Simulation summary

PBEsol run on triclinic C₂Ge₆Si₅Sn₃ [P1], Al atom occupying a Sn lattice site (Al_Sn) (next to 1 C), 1 in 6 finished: unit cell dimension a = 3.812 angstrom, b lattice parameter = 6.679 angstrom, length of lattice vector c = 12.70 angstrom, mean distance between the dopant and the closest atom = 1.995 angstrom, relative change in mean atomic volume = -1.895 %
r2SCAN+rVV10 run on PbClI [P3m1], sheet, 4 layers finished: average nearest-neighbor distance = 3.024 angstrom, geometric thickness (center to center of the outermost atoms) = 22.36 angstrom, avg. interlayer spacing = 6.340 angstrom
LDA run on monoclinic Mg₅Se₆Sr [C2/m] (remark: doubtful: it includes the strain energy of another functional's geometry) finished: ΔHf = -1.39 eV atom⁻¹
BEEF-vdW run on K2NaNbO4 [I-4], (100) surface, 11.4 Å film finished: electron affinity = 2.22 eV
SOGGA11 run on monoclinic InSSe [P2₁/c], neutral Se vacancy (V_Se), 24-atom cell, from the pure elements (remark: doubtful: it includes the strain energy of another functional's geometry) finished: E_form = 0.24 eV
HSE06 run on hexagonal Co₆Ge₆Ta [P6/mmm], (101̄1) surface, 11.2 Å film finished: density of states within about 0.2 eV of the Fermi energy = 0.321 states/eV per atom
LDA run on MgPdRhSc, film, in (110) orientation,, about 11 Å thick, with Cd for the outermost Mg finished: density of states within about 0.2 eV of the Fermi energy = 0.451 states/eV per atom
HSE06 run on MoTa₇, film, in (100) orientation,, about 9 Å thick ({110} on the underlying cubic axes), with Cr for the outermost Mo finished: density of states within about 0.2 eV of the Fermi energy = 0.776 states/eV per atom
MACE-MPA-0 (machine-learned potential) run on orthorhombic FeSc₆Zn₅ [Immm] finished: incompressibility = 67 GPa
MACE-MPA-0 (machine-learned potential) run on M-type LuO₄Ta, Bi atom occupying a Lu lattice site (Bi_Lu), 1 in 4 finished: energy of substitution = 6.68 eV
r2SCAN run on RhSnTe [P21/c], (110) surface, 8.8 Å film finished: specific surface energy = 1.07 J m-2
SG4 run on monoclinic GeSc₄Te₄ [C2/m], Bi atom occupying a Te lattice site (Bi_Te) (4-fold site), 1 in 24 finished: density of states within about 0.4 eV of the Fermi energy = 0.235 states/eV per atom
r2SCAN run on orthorhombic Al₃PtY₄ [Pmm2], neutral Al on the Pt site (Al_Pt), 32-atom cell, from the pure elements finished: E_form = 1.87 eV
r2SCAN+SOC run on orthorhombic Al₄TaTi [Cmcm], (010) surface, 18.2 Å film finished: density of states within about 0.2 eV of the Fermi energy = 0.434 states/eV per atom
PBEsol run on triclinic Al₇As₄GaP₄ [P1], neutral P vacancy (V_P) (site 4 of 4), 32-atom cell, from the pure elements finished: E_form = 3.56 eV
r2SCAN run on triclinic Pd₁₃Si₂ [P1̄], Bi atom occupying a Si lattice site (Bi_Si), 1 in 4 finished: energy of substitution = 1.59 eV
LDA run on MnS₂, neutral Mn vacancy (V_Mn) in a sheet, 36-atom cell (remark: doubtful: the moment doesn't fit the electron count, so bands are partly filled on this k-mesh) finished: total spin magnetic moment of the cell = 29.23 μ_B, maximum spin magnetic moment on a single atom = 2.955 μ_B
PBEsol run on trigonal Br₆Ca₂Pb [P3̄1m], (101̄1) surface, 9.0 Å film finished: calculated energy band gap = 3.54 eV
PBEsol run on Y4CSeS2 [P2/m], Br substituting for S (site 2 of 2), 1 in 8 finished: density of states within about 0.4 eV of the Fermi energy = 0.296 states/eV per atom
PBEsol run on monoclinic CuIn₂Sn₂ [C2/c] finished: incompressibility = 58 GPa
r2SCAN+rVV10 run on tetragonal AuBa₂La [P4mm], (110) surface, 13.8 Å film finished: vacuum work function = 2.41 eV
PBEsol+DMFT run on cubic CoGaPdTi [F4̄3m], Ni atom occupying a Co lattice site (Ni_Co), 1 in 8 finished: largest local d moment surviving at long times in the paramagnet = 0.764 μ_B, highest instantaneous on-site magnetic moment of the d electrons = 1.584 μ_B
MS0 run on cubic antiperovskite Ca3GeO [Pm-3m] finished: calculated max. energy gap near EF = 0.344 eV, calculated HOMO-LUMO gap = 0.344 eV; vs observed: Ca3GeO (Imma): band gap = 0.8 eV (powder, diffuse reflectance)
r2SCAN+D3(BJ) run on orthorhombic MoS₆Se₂W₃ [Imm2] finished: unit cell dimension a = 3.200 angstrom, b lattice parameter = 25.24 angstrom, length of lattice vector c = 5.536 angstrom